DFT results

TaRuSb [F-43m] was studied in PET-OMat-S (machine-learned potential), where its heat of formation equals -0.31 eV per atom.
Within DFT (r2SCAN), TaPt [P4/mmm] is found to have an intrinsic resistivity at 300 K of 10.0 uOhm cm.
ordered Sr0.2Ca0.8S [C2/m] was studied in HSE12s, where its calculated lowest direct bandgap equals 4.043 eV.
Within hybrid DFT (HSE06), zinc-blende Sn0.5Si0.5 (remark: doubtful: it includes the strain energy of another functional's geometry) is found to have an enthalpy of mixing ΔH_mix with respect to pure Fd-3m silicon and Fd-3m tin of 147.6 meV per atom.
AgPbAlTe3 [Cm] was studied in hybrid DFT (HSE06) (remark: without LO-TO splitting), where its highest optical phonon frequency at Γ equals 322 cm-1.
Within DFT (PBEsol), CaMg2Pt3 [P4/mmm] is found to have an incompressibility of 117 GPa.
NiB2 [P6_3/mmc] was studied in DFT (r2SCAN), where its mean atomic volume equals 8.0 Å³/atom.
Within PET-OMAD-S (machine-learned potential), In2Al2P3As [P-4m2] (on the lattice of In2Ga2P3As) is found to have a softest optical mode frequency at q = 0 (negative if unstable) of 48.78 cm-1.
delafossite copper aluminum dioxide [R-3m] (under uniaxial strain of +2% in the [0001] direction) was studied in rigid-ion Morse (force field), where its mean atomic volume equals 10.0 Å³/atom. Experimentally, unstrained CuAlO2 (R-3m) has a volume of 10.04 Å³/atom (diffraction).
Within DFT (PBEsol), V8Pd [I4/mmm] (at 3 GPa) is found to have a mean density of states in a window of roughly ±0.2 eV centred on E_F of 1.011 states/eV per atom.
Within DFT (r2SCAN), magnesium hexafluorostannate [R-3] is found to have a mean atomic volume of 13.4 Å³/atom.
Within DFT-LDA, K2CdSiS3Te [Cm] (remark: doubtful) is found to have a hole effective mass (harmonic mean over directions) of 1.035 m₀.
Cs2AgI [R3m] was studied in TASK, where its calculated lowest direct bandgap equals 3.525 eV.
Hf3Si2 [P4/mbm] (+1% biaxial (001) strain at constant perpendicular cell length) was studied in hybrid DFT (HSE06), where its calculated band gap equals 0.00 eV.
Within DFT (PBEsol), LaAg [Pm-3m] (on the lattice of LaIn) is found to have an intrinsic resistivity at 300 K of 40.7 uOhm cm. Experimentally, unstrained LaAg (cubic, Pm-3m) has a resistivity of 40 μΩ cm (298 K, approximate value).
SrMgBeN2 [I4mm] was studied in DFT-LDA, where its heat of formation equals -0.87 eV per atom.
bismuth oxyselenide [I4/mmm] (under uniaxial strain of +1% in the [001] direction) was studied in DD-RSH-CAM, where its calculated band gap equals 1.14 eV.
Within DFT (PBEsol), MgZnPtO4 [Imma] is found to have an incompressibility of 155 GPa.
Within rVV10, CaMgAsI [R-3m] is found to have a second-order elastic constant C13 of 13.07 GPa, a second-order elastic constant C33 of 39.64 GPa, a second-order elastic constant C44 of 10.17 GPa and a ν_VRH of 0.267.
Within DFT (r2SCAN), LuMo5 [P4/mmm] (under uniaxial strain of +0.5% in the [100] direction) (remark: without LO-TO splitting) is found to have a highest optical phonon frequency at Γ of 264 cm-1.
ordered In0.75Al0.25As [P3m1] (+1.5% biaxial (0001) strain at constant perpendicular cell length) was studied in r²SCAN+D3(BJ)-ATM, where its calculated lowest direct bandgap equals 0.496 eV.
Within GFN1-xTB (tight binding), Pd7Pb [I4/mmm] is found to have a softest optical mode frequency at q = 0 (negative if unstable) of 69.60 cm-1.
LiScAlBiO6 [R3] (under uniaxial strain of +1.5% in the [1-100] direction) was studied in DD-r²SCANH, where its calculated lowest direct bandgap equals 3.482 eV.
Within DFT (PBEsol), Pb2BiNbO6 [P4/mmm] (remark: without LO-TO splitting) is found to have a highest optical phonon frequency at Γ of 703 cm-1.
Pt2Rh3Au4 [Fmm2] was studied in DFT (PBEsol), where its heat of formation equals 0.14 eV per atom.
Within HSE12s+SOC, TaNbPt [Fmmm] (constrained to the TaNbCo lattice) is found to have a calculated band gap of 0.00 eV.
Within HISS, CdO [Fm-3m] is found to have a mean atomic volume of 12.8 Å³/atom. Experimentally, CdO (Fm-3m) has a volume of 12.94 Å³/atom (diffraction).
Within PET-MAD-S 1.6 (machine-learned potential), In2GaAsBi2 [Imm2] (remark: metallic, and in good metals electrons carry most of the heat; the lattice part leaves out scattering by electrons, so may be too high) is found to have a softest optical mode frequency at q = 0 (negative if unstable) of 36.46 cm-1, a mean κ_lat (T = 300 K) of 5.290 W/(m·K) and an orientation-averaged phonon thermal conductivity at room temperature for isotopically pure material of 5.297 W/(m·K).
Within LC-ωPBE, strontium disulfide [Immm] is found to have a mean atomic volume of 26.5 Å³/atom.
RhIn2 [Cmc2_1] (under uniaxial strain of +3% in the [001] direction) was studied in DFT (PBEsol), where its calculated band gap equals 0.00 eV.
Within DD-r²SCANH, tetrachlorostannane [P-43m] is found to have a calculated band gap of 7.08 eV.
Within PET-OMat-S (machine-learned potential), ordered In0.75Ga0.25As0.25Sb0.75 [Pm] is found to have a softest optical mode frequency at q = 0 (negative if unstable) of 24.03 cm-1.